First-principles data

formula, symmetry, case, measured, method, volume [Å³/atom]
YScAu₂Ge₂, "P3m1, trigonal", under biaxial strain of -0.8% in the (0001) plane, -, rev-vdW-DF2, 20
CIN, R3m, at 2 GPa, -, rVV10, 22
ordered Mg₀.₅Cd₀.₅Te, "Pmc2₁, orthorhombic", -, -, HSEsol, 33
RbScO₂, "P6₃/mmc, hexagonal", +1% [11̄00] uniaxial strain, unstrained RbScO2 (P63/mmc): volume = 14.63 Å³/atom (diffraction), MS0, 15
ZnRh₂In, "Fm3̄m, cubic", -, -, MACE-MPA-0 (machine-learned potential), 15
CdHfN₂, "I4₁/amd, tetragonal", -, -, WC, 13
ordered InTeBr₀.₅I₀.₅, "Cm, monoclinic", -, -, HSE06+D3, 39
MgAg₂SnSSe₃, "Cm, monoclinic", -, -, MACE-MPA-0 (machine-learned potential), 27